{"formula": "Ni3GeSe4", "sg": "Amm2", "xc": "r²SCAN", "density of states within about 0.4 eV of the Fermi level [states/eV per atom]": 0.798, "energy relative to the I-42m order [meV/atom]": 27.10}
{"formula": "LiCaSb₂", "sg": "I4/mmm", "xc": "PET-OMAD-S (machine-learned potential)", "remark": "doubtful: it relaxed to a cell whose proportions differ from the given one's by over 8%", "lowest optical phonon at the zone centre (negative if imaginary) [cm⁻¹]": -25.56}
{"formula": "Mo₂Ta", "sg": "P6₃/mmc", "xc": "vdW-DF3-opt1", "density of states within about 0.4 eV of the Fermi level [states/eV per atom]": 0.996}
{"formula": "Cu₃AsSe₄", "sg": "Pm", "xc": "HSE", "calculated band gap [eV]": 0.00, "experiment": "Cu3AsSe4 (I-42m): band gap 0.88 eV (298 K)"}
{"formula": "carbon", "sg": "R-3m", "case": "+0.5% [0001] uniaxial strain", "xc": "DFT-LDA", "volume [Å³ per atom]": 8.9, "experiment": "unstrained C (Fd-3m): volume 5.67 Å³/atom (diffraction)"}
{"formula": "CoFeCrYC", "sg": "Pmmm", "case": "(001) plane strained biaxially by -1.5%", "xc": "PET-OMat-S (machine-learned potential)", "energy relative to the unstrained cell [meV/atom]": 5.096, "mean in-plane stress, positive in tension [GPa]": -4.502}
{"formula": "C₇H₁₁NO₅", "sg": "P-1", "xc": "r2SCAN+D3(BJ)", "longest distance from C to its first shell of neighbours [Å]": 1.400}
{"formula": "CsSbSeTe", "sg": "R3m", "xc": "HSE", "calculated band gap [eV]": 1.19}
{"formula": "GaAlO3", "sg": "Pnma", "case": "on the lattice of ScAlO3", "xc": "GGA-PBEsol", "onset of strong absorption (10 per μm) [eV]": 3.564, "reflectance at 589 nm [%]": 14.54, "refractive index at 589 nm": 2.232, "extinction coefficient at 589 nm": 0.001, "refractive index at 193 nm": 2.065, "extinction coefficient at 193 nm": 0.570}
{"formula": "PdP2", "sg": "Pa-3", "xc": "r²SCAN", "volume [Å³ per atom]": 15.7}
{"formula": "MgSr₂Br₆", "sg": "C2/m", "xc": "r2SCAN+D3(BJ)", "mean electron effective mass [electron masses]": 0.38}
{"formula": "Al2GeS", "sg": "I-42d", "case": "at 4 GPa", "xc": "HSE", "volume [Å³ per atom]": 20.8}
{"formula": "Sn₂AuNi₃Sb", "sg": "Cm", "case": "(001) plane strained biaxially by +1%", "xc": "MACE-MPA-0 (machine-learned potential)", "energy relative to the unstrained cell [meV/atom]": 1.338, "mean in-plane stress, positive in tension [GPa]": 1.205}
{"formula": "Mg₃Cd₄S₆Se", "sg": "R3m", "xc": "r²SCAN", "volume [Å³ per atom]": 24.7}
{"formula": "Mn2Co4GeSb", "sg": "P4/mmm", "xc": "PBEsol+SOC", "density of states within about 0.2 eV of the Fermi level [states/eV per atom]": 0.339, "largest spin moment on one atom [μB]": 3.317, "largest orbital moment on one atom, in size [μB]": 0.038}
{"formula": "HgCd₃S₄", "sg": "R3m", "case": "(11-20) plane strained biaxially by +3%", "xc": "Stillinger-Weber (force field)", "volume [Å³ per atom]": 25.9}
{"formula": "HfAc₂N₂S₂", "sg": "I4/mmm", "case": "-1.5% [001] uniaxial strain", "xc": "SevenNet-l3i5+D3(BJ) (machine-learned potential)", "uniaxial stress, positive in tension [GPa]": -3.611}
{"formula": "C₂₆H₈Br₂F₁₄N₂O₄", "sg": "P-1", "case": "1 GPa", "xc": "mBEEF", "remark": "doubtful", "mean electron effective mass [electron masses]": 2.40}
{"formula": "Al₂Sr₂O₅", "sg": "Immm", "xc": "DFT-LDA", "remark": "doubtful: it includes the strain energy of another functional's geometry", "formation energy [eV per atom]": -2.98}
{"formula": "gadolinium scandate", "sg": "P6₃/mmc", "xc": "mTASK", "net magnetic moment [μB per atom]": 1.40}
{"formula": "Cu₂MgSiSe₄", "sg": "Pmn2₁", "case": "+0.5% [010] uniaxial strain", "xc": "GGA-PBEsol", "mean electron effective mass [electron masses]": 0.12}
{"formula": "PtCu₃RuTa", "sg": "Cm", "case": "Cm configuration, 42% heteroatomic pairs", "xc": "GGA-PBEsol", "volume [Å³ per atom]": 13.3}
{"formula": "InLi₇", "sg": "P-1", "xc": "HSE", "calculated band gap [eV]": 0.00}
{"formula": "ZnCuAs", "sg": "P6₃mc", "xc": "DFT-LDA", "density of states within about 0.2 eV of the Fermi level [states/eV per atom]": 0.067}